{"compound": "Mg2ScVO6", "space_group": "R3", "system": "neutral Mg vacancy (site 1 of 2), 40-atom cell", "method": "HSE", "remark": "doubtful", "calculated widest gap in the density of states around EF [eV]": 2.185}
{"compound": "tetragonal AgInSiSe4", "space_group": "I-4, no. 82", "method": "HSE", "calculated widest gap in the density of states around EF [eV]": 2.259, "calculated occupied-unoccupied gap [eV]": 2.259}
{"compound": "monoclinic Sr2SiS4", "space_group": "P21/m, no. 11", "system": "sulfur-site tellurium (Te_S) (site 2 of 3), 1 in 16", "method": "HSE", "calculated widest gap in the density of states around EF [eV]": 3.527, "calculated occupied-unoccupied gap [eV]": 3.527, "experiment": "undoped Sr2SiS4 (monoclinic P21/m): band gap 4.35 eV (powder, diffuse reflectance)"}
{"compound": "tetragonal ordered Cd0.625Hg0.375Te", "space_group": "P-4, no. 81", "system": "tellurium-site sulfur (S_Te) (next to 2 Cd and 2 Hg), 12.5% S", "method": "HSE", "calculated widest gap in the density of states around EF [eV]": 0.870, "calculated occupied-unoccupied gap [eV]": 0.870}
{"compound": "trigonal HfSn2Pt2S10", "space_group": "P3m1, no. 156", "system": "neutral sulfur on the platinum site (S_Pt) (site 2 of 2), 45-atom cell", "method": "DD-r2SCANH", "calculated widest gap in the density of states around EF [eV]": 0.934, "calculated occupied-unoccupied gap [eV]": 0.934}
{"compound": "monoclinic HfV2O6", "space_group": "C2/m, no. 12", "method": "TPSSh", "calculated widest gap in the density of states around EF [eV]": 1.779, "calculated occupied-unoccupied gap [eV]": 1.779, "maximum site-projected spin moment [μ_B]": 0.983}
{"compound": "orthorhombic MgCu2SiS4", "space_group": "Pmn21, no. 31", "method": "DD-r2SCANH", "calculated widest gap in the density of states around EF [eV]": 3.440, "calculated occupied-unoccupied gap [eV]": 3.440, "experiment": "band gap 3.2 eV (powder, UV/Vis/NIR diffuse reflectance)"}
{"compound": "monoclinic Li8TeSe3O16", "space_group": "P2, no. 3", "system": "neutral lithium vacancy defect (Vac_Li) (site 2 of 5), 28-atom cell", "method": "HSE", "calculated widest gap in the density of states around EF [eV]": 1.906, "calculated occupied-unoccupied gap [eV]": 1.906, "total magnetic moment per cell [μ_B]": 1, "maximum site-projected spin moment [μ_B]": 0.678}
{"compound": "monoclinic Al2Ti2GeO9", "space_group": "C2/m, no. 12", "system": "oxygen-site nitrogen (N_O) (site 1 of 7), 1 in 18", "method": "HISS", "calculated widest gap in the density of states around EF [eV]": 4.011, "calculated occupied-unoccupied gap [eV]": 4.011, "total magnetic moment per cell [μ_B]": 1, "maximum site-projected spin moment [μ_B]": 0.673}
{"compound": "rhombohedral Ga7N3As4", "space_group": "R3, no. 146", "system": "neutral gallium vacancy defect (Vac_Ga) (site 1 of 3), 42-atom cell", "method": "M08-HX", "calculated widest gap in the density of states around EF [eV]": 1.111, "calculated occupied-unoccupied gap [eV]": 0.000}
{"compound": "K2TeSe3", "space_group": "P21/c", "method": "DD-r2SCANH", "calculated widest gap in the density of states around EF [eV]": 3.349, "calculated occupied-unoccupied gap [eV]": 3.349}
{"compound": "orthorhombic SrHfO3", "space_group": "Cmcm, no. 63", "method": "DD-RSH-CAM", "calculated widest gap in the density of states around EF [eV]": 6.870, "calculated occupied-unoccupied gap [eV]": 6.870, "experiment": "SrHfO3 (cubic perovskite, Pm-3m): band gap 6.1 eV"}
{"compound": "hexagonal ordered MoSSe0.5Te0.5", "space_group": "P-6m2, no. 187", "system": "selenium-site iodine (I_Se), 1 in 6", "method": "HSE06+D3(BJ)", "calculated widest gap in the density of states around EF [eV]": 0.214, "total magnetic moment per cell [μ_B]": 1, "maximum site-projected spin moment [μ_B]": 0.260}
{"compound": "monoclinic ordered Ga0.4Al0.6N", "space_group": "C2/m, no. 12", "system": "neutral oxygen at an interstitial site (O_i), 40-atom cell", "method": "HSE", "calculated widest gap in the density of states around EF [eV]": 4.087, "calculated occupied-unoccupied gap [eV]": 4.087, "experiment": "Ga0.4Al0.6N (alloy, wurtzite, P63mc): band gap 4.72 eV (film, 295 K, optical transmission)"}
{"compound": "trigonal ordered In0.625Ga0.25Al0.125N", "space_group": "P3m1, no. 156", "system": "indium-site mercury (Hg_In) (site 1 of 5), 1 in 20", "method": "HSE", "remark": "doubtful: the k-mesh, or the interpolation on it, may be too coarse", "calculated widest gap in the density of states around EF [eV]": 0.897}
{"compound": "BaBiBO4", "space_group": "C2/m", "system": "neutral O interstitial, 42-atom cell", "method": "GGA-PBEsol", "remark": "doubtful: it relaxed to a cell whose proportions differ from the given one's by over 8%", "calculated widest gap in the density of states around EF [eV]": 3.004, "calculated occupied-unoccupied gap [eV]": 3.004}